compound  symmetry  system  functional  cell volume per atom [Å³/atom]  experiment
ZrTi4N5  C2/m  -1% uniaxial strain along [010]  PBEsol  9.8  -
Cd2Sn2S3Se  Cm  at 2 GPa  PBEsol  21.8  -
defect chalcopyrite HgAl₂Se₄  -  under biaxial strain of +1.5% in the (110) plane  MACE-MPA-0 (machine-learned potential)  27.5  unstrained HgAl2Se4 (I-4): volume = 24.99 Å³/atom (diffraction)
BaSrHfTiO₆  Pmmm, no. 47  uniaxially strained by -3% along [001]  PBE+U  13.5  -